Li6Zr2O7 (C2/c): calculated and measured properties

Volume
- calculated, r2SCAN: 10.42 Å³/atom
- calculated, the RPA on the volume (on r2SCAN's orbitals): 10.4 Å³/atom
- calculated, HSE06: 10.35 Å³/atom
- measured: 10.46 Å³/atom (diffraction)